According to DFT-HSE06, Zn at the Ag position in Ag2MgSiTe4 (I-42m) (1-in-8 replacement) has a theoretical widest DOS gap near the Fermi level EF of 1.204 eV and a theoretical E_LUMO − E_HOMO of 0.000 eV.

At the LC-ωPBE level, stannite CdCu2S4Sn shows a theoretical widest DOS gap near the Fermi level EF of 6.165 eV and a theoretical E_LUMO − E_HOMO of 6.165 eV. Experiment gives it a band gap of 1.39 eV (tetragonal).

According to DFT-HSE06, a neutral Te monovacancy (site 1 of 5) in CdHg5SeTe5 (P1) (24-atom host supercell) has a theoretical widest DOS gap near the Fermi level EF of 0.407 eV and a theoretical E_LUMO − E_HOMO of 0.407 eV.

According to r2SCAN+D3(BJ)-ATM, Bi2O12S3 (C2/c) has a theoretical widest DOS gap near the Fermi level EF of 5.046 eV and a theoretical E_LUMO − E_HOMO of 5.046 eV.

At the GW (G₀W₀@r2SCAN) level, As at the Ga position in hexagonal GaO3Y (P6_3cm) (1-in-6 replacement) shows a theoretical widest DOS gap near the Fermi level EF of 3.653 eV and a theoretical E_LUMO − E_HOMO of 3.653 eV.

According to DFT-PBEsol, Ba2H6Mg (Fm-3m) has a theoretical widest DOS gap near the Fermi level EF of 2.239 eV and a theoretical E_LUMO − E_HOMO of 2.239 eV.

According to DFT-PBEsol, Ce at the Y position (site 1 of 2) in cubic O3Y2 (1-in-16 replacement) has a theoretical widest DOS gap near the Fermi level EF of 3.991 eV and a theoretical E_LUMO − E_HOMO of 0.074 eV. In experiments on undoped O3Y2 (Ia-3), the band gap is 5.6 eV (approximate value).

According to DSH, a neutral N monovacancy (next to 1 Al and 3 Ga) in ordered Ga2.5Al0.5N2P (P3) (36-atom host supercell) (remark: doubtful: the run may have ended in a false, metastable or unconverged electronic or spin state) has a theoretical widest DOS gap near the Fermi level EF of 1.158 eV.

At the DFT-r2SCAN level, P substituting for In in chalcopyrite AgInS2 (I-42d) (1 in 8) shows a theoretical widest DOS gap near the Fermi level EF of 0.627 eV and a theoretical E_LUMO − E_HOMO of 0.627 eV. Experimentally, undoped AgInS2 (chalcopyrite, I-42d) has a band gap of 1.9 eV.

According to DFT-PBEsol, Na at the Rb position in AgKPRb (Amm2) (1-in-8 replacement) has a theoretical widest DOS gap near the Fermi level EF of 1.077 eV and a theoretical E_LUMO − E_HOMO of 1.077 eV.

At the DFT-HSE06 level, a neutral Ga vacancy (site 4 of 7) in Ga7N2P2As3 (P1) (28-atom cell) shows a theoretical widest DOS gap near the Fermi level EF of 0.627 eV and a theoretical E_LUMO − E_HOMO of 0.000 eV.

According to HISS, S at the Se position (site 7 of 8) in ordered Hf0.5Zr0.5SnSe4 (P3m1) (1-in-32 replacement) has a theoretical widest DOS gap near the Fermi level EF of 1.395 eV and a theoretical E_LUMO − E_HOMO of 1.395 eV.

According to DFT-r2SCAN, K at the Sr position (10-fold site) in AlFO4Sr3 (I4/mcm) (1-in-12 replacement) has a theoretical widest DOS gap near the Fermi level EF of 4.950 eV and a theoretical E_LUMO − E_HOMO of 0.000 eV.

At the DFT-r2SCAN level, ordered Cd0.5Hg0.25Zn0.25Te (Pmm2) shows a theoretical widest DOS gap near the Fermi level EF of 0.740 eV and a theoretical E_LUMO − E_HOMO of 0.740 eV.

At the DFT-PBEsol level, ordered Mg0.25Zn0.75S0.625Se0.375 (P3m1) shows a theoretical widest DOS gap near the Fermi level EF of 1.448 eV and a theoretical E_LUMO − E_HOMO of 1.448 eV.

At the DFT-PBEsol level, Mg substituting for Bi (site 1 of 2) in Sr2Bi2O5 (P21/m) (1 in 8) shows a theoretical widest DOS gap near the Fermi level EF of 2.381 eV and a theoretical E_LUMO − E_HOMO of 0.000 eV.

At the DFT-HSE06 level, Sb at the Ni position in NiO4W (P2/c) (1-in-4 replacement) (remark: not the ground state) shows a theoretical widest DOS gap near the Fermi level EF of 1.361 eV, a theoretical E_LUMO − E_HOMO of 0.163 eV, a net μ_spin per cell of 5 μB and a maximum site-projected spin moment of 1.756 μB. In experiments on undoped NiO4W (monoclinic wolframite, P2/c), the band gap is 3.0 eV (powder, 300 K, optical absorption).

According to DFT-HSE06, a neutral Ga monovacancy (site 1 of 2) in GaIn2N3 (R3) (24-atom host supercell) has a theoretical widest DOS gap near the Fermi level EF of 0.615 eV, a theoretical E_LUMO − E_HOMO of 0.615 eV, a net μ_spin per cell of 3 μB and a maximum site-projected spin moment of 0.609 μB.

According to PBE0, BaAg2SnS2Se2 (C2) has a theoretical widest DOS gap near the Fermi level EF of 1.837 eV and a theoretical E_LUMO − E_HOMO of 1.837 eV.

At the r2SCANh level, Fe at the Pd position in H4Na2Pd (I4/mmm) (1-in-4 replacement) shows a theoretical widest DOS gap near the Fermi level EF of 1.750 eV, a theoretical E_LUMO − E_HOMO of 1.750 eV, a net μ_spin per cell of 2 μB and a maximum site-projected spin moment of 2.114 μB.

According to r2SCAN-L, Bi at the Ta position in Ba3NaO6Ta (R-3c) (1-in-4 replacement) has a theoretical widest DOS gap near the Fermi level EF of 2.580 eV and a theoretical E_LUMO − E_HOMO of 2.580 eV.

At the DD-r2SCANH level, HfMnO4 (P2/c) (remark: not the ground state) shows a theoretical widest DOS gap near the Fermi level EF of 2.489 eV, a theoretical E_LUMO − E_HOMO of 2.489 eV and a maximum site-projected spin moment of 2.667 μB.

At the DFT-HSE06 level, tetragonal O3W (P4/ncc) shows a theoretical widest DOS gap near the Fermi level EF of 2.353 eV and a theoretical E_LUMO − E_HOMO of 2.353 eV. Experiment gives O3W (P21/c) a band gap of 2.7 eV (n-type).

At the DFT-HSE06 level, a neutral Ti-on-Te antisite in Na2O6TeTi (R-3) (40-atom host supercell) (remark: doubtful: the run may have ended in a false, metastable or unconverged electronic or spin state) shows a theoretical widest DOS gap near the Fermi level EF of 2.966 eV, a theoretical E_LUMO − E_HOMO of 0.000 eV, a net μ_spin per cell of 0.500 μB and a maximum site-projected spin moment of 0.090 μB.